According to DFT-r2SCAN, tetragonal perovskite SrRuO3 (space group I4/mcm, #140) (+0.5% biaxial strain in the (110) plane) has a cell volume per atom of 12.2 Å³ per atom. Measurements on unstrained SrRuO3 (Pnma) find a volume of 12.08 Å³/atom (diffraction).
At the TM level, cubic TiNbMoCu (space group F-43m, #216) (+0.5% biaxial strain in the (001) plane) shows a cell volume per atom of 15.4 Å³ per atom.
According to DFT (LDA), monoclinic InMoO4F (space group C2/m, #12) (at 6 GPa) has a cell volume per atom of 13.3 Å³ per atom.
According to DFT (LDA), Ga3AlAs2Sb2 (space group Pmm2) (-0.8% biaxial strain in the (100) plane) has a cell volume per atom of 24.7 Å³ per atom.
At the DFT (LDA) level, monoclinic Cu2HgPbSSe3 (space group Cm, #8) shows a cell volume per atom of 23.3 Å³ per atom.
According to DFT-PBEsol, orthorhombic NaTl3Br4 (space group Cmmm, #65) has a cell volume per atom of 33.2 Å³ per atom.
According to PET-OMAD-S (machine-learned potential), trigonal LaAl2Si2 (space group P-3m1, #164) has a cell volume per atom of 21.0 Å³ per atom.
According to HSE12s, cubic AgPdP (space group F-43m, #216) has a cell volume per atom of 16.7 Å³ per atom.
At the DFT-HSE06 level, orthorhombic Nb2PtAl3 (space group Cmmm, #65) (+1% biaxial strain in the (001) plane) shows a cell volume per atom of 16.0 Å³ per atom.
According to vdW-DF3-opt1, trigonal SnTi2Te6 (space group P-31m, #162) has a cell volume per atom of 28.4 Å³ per atom.
According to BLYP, trigonal BaTa2O6 (space group P-31m, #162) (+0.8% biaxial strain in the (0001) plane) has a cell volume per atom of 16.4 Å³ per atom.
According to r2SCAN+rVV10, Mg2Zn2SnWO8 (space group C2/m) has a cell volume per atom of 11.3 Å³ per atom.
At the SevenNet-0 (machine-learned potential) level, monoclinic KNa5H4F2 (space group Cm, #8) shows a cell volume per atom of 14.5 Å³ per atom.
According to DFT (LDA), hexagonal AuIn (space group P63/mmc, #194) has a cell volume per atom of 21.3 Å³ per atom.
According to rSCAN, tetragonal Ge4SeTe3 (space group P4/mmm, #123) has a cell volume per atom of 25.8 Å³ per atom.
According to MACE-MPA-0+D3(BJ) (machine-learned potential), hexagonal CsIrTe2 (space group P63/mmc, #194) has a cell volume per atom of 30.0 Å³ per atom.
According to HISS, monoclinic GeSi3 (space group P2/m, #10) (-1.5% biaxial strain in the (010) plane) has a cell volume per atom of 20.0 Å³ per atom.
According to DFT (LDA), 1T-TaS2 (space group P-3m1, #164) has a cell volume per atom of 18.0 Å³ per atom. Experiment gives TaS2 (Fmm2) a volume of 35.06 Å³/atom (diffraction).
At the DFT (LDA) level, InGaS2Se (space group Cmc21) shows a cell volume per atom of 22.5 Å³ per atom.
According to vdW-DF-cx, cubic VFe3Se4 (space group P-43m, #215) has a cell volume per atom of 20.2 Å³ per atom.
According to DFT-PBEsol, orthorhombic LaCuC2 (space group Cmcm, #63) has a cell volume per atom of 13.5 Å³ per atom.
At the DFT-HSE06 level, monoclinic CdZn3Se3Te (space group Cm, #8) shows a cell volume per atom of 26.0 Å³ per atom.
At the vdW-DF2 level, tetragonal In4N2PAs (space group I-4, #82) shows a cell volume per atom of 22.9 Å³ per atom.
According to DFT-HSE06, rhombohedral CaZrBi2 (space group R-3m, #166) (-1.2% uniaxial strain along [1-100]) has a cell volume per atom of 29.7 Å³ per atom.